DFT results

α-bismuth triborate
functional: r2SCAN0
isotropic shear modulus: 34.3 GPa
polycrystalline elastic modulus E: 85.3 GPa
Poisson's ratio (polycrystalline average): 0.244
C11: 225 GPa
C12: 70.4 GPa
C13: 67.8 GPa

half-Heusler hafnium nickel tin (No. 216)
functional: DFT (LDA)
isotropic shear modulus: 88.5 GPa
polycrystalline elastic modulus E: 222 GPa
Poisson's ratio (polycrystalline average): 0.254
C11: 281 GPa
C12: 84.9 GPa
C13: 84.9 GPa
measured: shear modulus = 65.9 GPa (half-Heusler, isotropic polycrystal, printed as c44, RUS), Young's modulus = 161.1 GPa (half-Heusler, polycrystal, hot-pressed, RUS), Poisson's ratio = 0.223 (half-Heusler, polycrystal, hot-pressed)

Fe2P (P-62m)
functional: DFT-HSE06
isotropic shear modulus: 67.1 GPa
polycrystalline elastic modulus E: 167 GPa
Poisson's ratio (polycrystalline average): 0.249

ferroelectric sodium nitrite
functional: AM05
isotropic shear modulus: 10.9 GPa
polycrystalline elastic modulus E: 28.1 GPa
Poisson's ratio (polycrystalline average): 0.285
C11: 26.1 GPa
C12: 13.5 GPa
C13: 10.5 GPa

spinel tin nitride (No. 227)
functional: DFT-HSE06
isotropic shear modulus: 112 GPa
polycrystalline elastic modulus E: 282 GPa
Poisson's ratio (polycrystalline average): 0.262
C11: 297 GPa
C12: 148 GPa
C13: 148 GPa
measured: shear modulus = 64 GPa (γ, spinel, nanoindentation)

strontium nitrate (No. 205)
functional: HSE06+D3
isotropic shear modulus: 13.1 GPa
polycrystalline elastic modulus E: 35.2 GPa
Poisson's ratio (polycrystalline average): 0.339
C11: 47.1 GPa
C12: 31.1 GPa
C13: 31.1 GPa
measured: shear modulus = 13.8 GPa (298 K, Hill average of single-crystal elastic constants), Young's modulus = 36 GPa (298 K, Hill average of single-crystal elastic constants), Poisson's ratio = 0.347 (293 K, Hill average of single-crystal elastic constants), C11 = 42.55 GPa (cubic, single crystal, 293 K), C12 = 29.2 GPa (at 293 K)

scheelite lithium gadolinium fluoride
functional: revPBE+D3
isotropic shear modulus: 29.9 GPa
polycrystalline elastic modulus E: 79.2 GPa
Poisson's ratio (polycrystalline average): 0.326
C11: 110 GPa
C12: 50.6 GPa
C13: 56.5 GPa

sillenite Bi₁₂TiO₂₀
functional: optB86b-vdW
isotropic shear modulus: 33.2 GPa
polycrystalline elastic modulus E: 84.2 GPa
Poisson's ratio (polycrystalline average): 0.269
C11: 126 GPa
C12: 28.4 GPa
C13: 28.4 GPa
measured: C11 = 112 GPa (295 K, piezoelectric resonance), C12 = 28 GPa (295 K)

RTP (rubidium titanyl phosphate)
functional: DFT-r2SCAN
isotropic shear modulus: 55.3 GPa
polycrystalline elastic modulus E: 138 GPa
Poisson's ratio (polycrystalline average): 0.244
C12: 44.9 GPa
C13: 49.7 GPa
C33: 170 GPa

Ca2N (R-3m)
functional: BLYP
isotropic shear modulus: 14.0 GPa
polycrystalline elastic modulus E: 36.7 GPa
Poisson's ratio (polycrystalline average): 0.314
C11: 97.7 GPa
C12: 27.4 GPa
C13: 4.8 GPa

Ti₂CS MAX phase
functional: revPBE+D3
isotropic shear modulus: 155 GPa
polycrystalline elastic modulus E: 370 GPa
Poisson's ratio (polycrystalline average): 0.195
C11: 367 GPa
C12: 105 GPa
C13: 120 GPa
measured: shear modulus = 129 GPa (polycrystal, sound velocity), Young's modulus = 292 GPa (hexagonal MAX phase, polycrystal, 298 K, sound velocities), Poisson's ratio = 0.16 (211 MAX phase)

barite-type barium chromate
functional: vdW-DF3-opt2
isotropic shear modulus: 12.9 GPa
polycrystalline elastic modulus E: 36.0 GPa
Poisson's ratio (polycrystalline average): 0.392
C11: 93.1 GPa
C12: 49.9 GPa
C13: 38.6 GPa